Crystal & Space group & System & lab value & Method & Theoretical bandgap [eV] \\
\hline
Tl$_{2}$TeI$_{6}$ & P2$_{1}$/c & on the r2SCAN+rVV10 structure & optical gap 1.47 eV (optical) & G₀W₀@HSE06 & 2.54 \\